{"formula": "Li3CuI4 (lithium copper iodide)", "sg": "Amm2, orthorhombic", "xc": "PBEsol", "remark": "without LO-TO splitting", "highest-frequency Γ mode without LO–TO splitting [1/cm]": 342}
{"formula": "intermetallic Au2Cu3", "sg": "R-3m, rhombohedral", "xc": "EAM (force field)", "remark": "without LO-TO splitting", "highest-frequency Γ mode without LO–TO splitting [1/cm]": 214}
{"formula": "ordered Hf0.5Ti0.5CoGe2", "sg": "P4mm, tetragonal", "xc": "PBEsol", "remark": "without LO-TO splitting", "highest-frequency Γ mode without LO–TO splitting [1/cm]": 316}
{"formula": "K2PtCl6-type rubidium hexachlorotellurate(IV)", "experiment": "highest zone-centre phonon = 300 cm⁻¹ (powder, Raman)", "xc": "PBEsol", "remark": "without LO-TO splitting", "highest-frequency Γ mode without LO–TO splitting [1/cm]": 288}